Simulation summary

formula; symmetry; case; experiment; method; remark; result
(11-20)-oriented NiCu2Al surface; No. 160; 5.2-Å-thick slab; -; r2SCAN meta-GGA; -; density of states within about 0.2 eV of the Fermi energy 0.534 states/eV per atom
(101)-oriented Au5Cu4Ge surface; No. 123; 6.1-Å-thick slab; -; GGA-PBEsol; -; calculated energy band gap 0.00 eV
Hf3S5Te; No. 157; sheet, number of layers: 1; -; r2SCAN+D3(BJ); -; mh* (harmonic average over directions) 0.275 mₑ
Sc4GaTe2Se; P2/m; neutral Te interstitial, 32-atom cell, from the pure elements; -; r2SCAN meta-GGA; doubtful: a label or description may not fit the structure that was computed; formation energy E_f 2.00 eV
LaGa4Al; Cmcm; -; -; r2SCAN meta-GGA; -; "lattice constant a 4.504 Å; unit-cell parameter b 16.52 Å; lattice parameter c 6.523 Å; calculated density 6.086 g/cm³; mean nearest-neighbor separation 2.682 Å; smallest interatomic separation 2.529 Å"
(010)-oriented ScNb2B4 surface; No. 71; 5.0-Å-thick slab; -; r2SCAN meta-GGA; -; work function φ 4.30 eV
Hf3Si; -; (100) film, about 11 Å thick, with Mn for the outermost Hf; -; HSE06 hybrid DFT; -; calculated energy band gap 0.00 eV
HfZrNb2Sn2; No. 107; -; -; HSE06 hybrid DFT; -; density of states within about 0.4 eV of the Fermi energy 0.441 states/eV per atom
CsCuZrSe3; No. 63; neutral copper-on-selenium antisite (CuSe) (4-fold site), 36-site supercell, all Δμ = 0 relative to the elemental phases; -; GGA-PBEsol; -; formation energy E_f 3.50 eV
(100)-oriented Rh3In surface; No. 59; 4.5-Å-thick slab; -; HSE12; -; work function φ 4.59 eV
HgZn2Te3; Cc; (010) surface, 6.6 Å film; -; GGA-PBEsol; -; calculated energy band gap 1.36 eV
Pb2HgO2Cl2; No. 12; sheet, number of layers: 1; -; TPSS; -; electron affinity χ 3.00 eV
(110)-oriented Rb2NaRuF6 surface; No. 225; 6.0-Å-thick slab; -; r2SCAN meta-GGA; -; "mean nearest-neighbor separation 2.171 Å; slab thickness between the outermost nuclei 5.388 Å; smallest interatomic separation 1.936 Å"
Ti5Se8; No. 12; neutral selenium-site vacancy (VSe) (site 1 of 3), cell size N_atoms = 26; -; GGA-PBEsol; -; density of states within about 0.4 eV of the Fermi energy 0.756 states/eV per atom
(110)-oriented Mg4AgIn5 surface; No. 123; 4.5-Å-thick slab; -; HSE06 hybrid DFT; doubtful: it includes the strain energy of another functional's geometry; E_surf 0.64 J/m^2
BaCaMnTe3; No. 63; -; -; GGA-PBEsol; not the ground state; maximum spin magnetic moment on a single atom 4.200 μB
Mo3Re2S10; No. 8; sheet, layer count 2; -; HSE06+D3(BJ); -; calculated minimum direct energy gap 0.673 eV
(110)-oriented Mg4La5Al surface; No. 123; 5.5-Å-thick slab; -; BLYP; -; density of states within about 0.2 eV of the Fermi energy 1.599 states/eV per atom
(11-20)-oriented KAcSeTe surface; No. 160; 4.6-Å-thick slab; -; SG4; -; electron affinity χ 2.18 eV
Sc8P2As2BiSb3; C2/m; -; -; r2SCAN meta-GGA; -; alloy formation enthalpy from the Imma parent compounds Sc4PAsBi2 and Sc4PAsSb2 -4.777 meV atom⁻¹
BaZn2Bi2; No. 139; -; -; GGA-PBEsol; -; density of states within about 0.2 eV of the Fermi energy 0.272 states/eV per atom
(001)-oriented Au2Ag3 surface; No. 71; 14.3-Å-thick slab; -; EAM (force field); -; E_surf 0.99 J/m^2
VNi2Si3; No. 115; -; -; GGA-PBEsol; -; density of states within about 0.4 eV of the Fermi energy 0.654 states/eV per atom
Sc2AgGa; P4/mmm; neutral Ag-on-Ga antisite, 32-atom cell, from the pure elements; -; GGA-PBEsol; -; formation energy E_f 0.79 eV
(11-20)-oriented TaVMoC2 surface; No. 160; 6.0-Å-thick slab; -; HISS+SOC; -; density of states within about 0.2 eV of the Fermi energy 0.298 states/eV per atom
ceria (CeO2); Fm-3m; (110) surface, 9.5 Å film; bulk CeO2 (Fm-3m): band gap = 3.2 eV (approximate value); mTASK; -; calculated energy band gap 2.23 eV
In3Ga2Sb5; No. 22; substitutional germanium impurity at the antimony site (GeSb) (site 3 of 3), 1 of 15 replaced; -; DFT-LDA; doubtful: it includes the strain energy of another functional's geometry; substitutional energy 0.68 eV
La2CrIr3P4; P-4m2; neutral Cr-on-P antisite (site 1 of 3), 30-atom cell, from the pure elements; -; PET-OMat-S (machine-learned potential); not the ground state; formation energy E_f 1.98 eV
Cs2PdH4; No. 136; -; -; SevenNet-l3i5 (machine-learned potential); -; cell volume per atom 26.2 Å^3/atom
orthorhombic perovskite SmScO3; -; -; SmScO3 (Pnma): optical gap = 5.55 eV (from extrapolating the direct absorption edge, at an unstated temperature, by spectroscopic ellipsometry, on a film); HSE06 hybrid DFT; -; calculated energy band gap 4.16 eV
Mg2Pd2In3; No. 12; -; -; r2SCAN meta-GGA; -; formation energy -0.47 eV per atom
(11-20)-oriented CoNi surface; No. 187; 6.1-Å-thick slab; -; BEEF-vdW; -; E_surf 2.43 J/m^2